Q: What does r²SCAN give for lithium indium telluride (LiInTe$_{2}$) (No. 140) (remark: without LO-TO splitting)?
A: The highest phonon wavenumber at q = 0 (without LO–TO splitting) is 195 1/cm.

Task: estimate the GGA-PBEsol result for Mg$_{3}$CoF$_{8}$ (No. 65).
Answer: cell volume per atom 11.0 Å³ per atom

Q: What does RPBE give for a 2D sheet of NbWS$_{2}$Se$_{2}$?
A: The density of states within about 0.2 eV of the Fermi energy is 0.520 states/eV per atom.

In the lab, unstrained BaMoP2O8 (monoclinic yavapaiite-type, C2/m) shows an ordered moment of 1.42 μB (for Mo, 1.5 K, neutron powder diffraction).
Task: estimate the LDA result for yavapaiite-type BaMoP$_{2}$O$_{8}$ (+2% strain applied along the [001] axis).
Answer: largest atomic spin magnetic moment 1.550 μB

Task: estimate the PBE+D3(BJ) result for MgSn5O6 (Cm) (at 5 GPa).
Answer: calculated E$_{g}$ 0.26 eV

Q: What does LDA give for A15 Zr$_{3}$Sn?
A: The density of states within about 0.2 eV of the Fermi energy is 1.384 states/eV per atom.

Q: What does GGA-PBE give for In4GaPSb4 (Cm) (-1% biaxial strain in the (010) plane)?
A: The cell volume per atom is 32.4 Å³ per atom.

Task: estimate the PBEsol+D3 result for MgZn$_{3}$O$_{4}$ (No. 156) (+0.5% (0001) biaxial strain).
Answer: cell volume per atom 11.7 Å³ per atom

As measured, SiS2 (I-42d) has a volume of 21.34 Å³/atom (diffraction).
Q: What does r²SCAN give for tetragonal silicon disulfide (No. 122)?
A: The cell volume per atom is 22.4 Å³ per atom.

Task: estimate the rev-vdW-DF2 result for SnGeSSe (No. 26) (+2% (001) biaxial strain).
Answer: longest Ge–X distance (X = first-shell neighbor) 2.584 Å and out-of-plane strain normal to (001) -1.109 %

Experimentally, PbFCl (P4/nmm) has a volume of 20.32 Å³/atom (diffraction).
Q: What does SCAN give for PbFCl (No. 194)?
A: The cell volume per atom is 20.5 Å³ per atom.

Q: What does SCAN give for Dion–Jacobson layered perovskite CsLaNb$_{2}$O$_{7}$ (remark: doubtful: it includes the strain energy of another functional's geometry)?
A: The ΔE$_{f}$ is -3.19 eV per atom.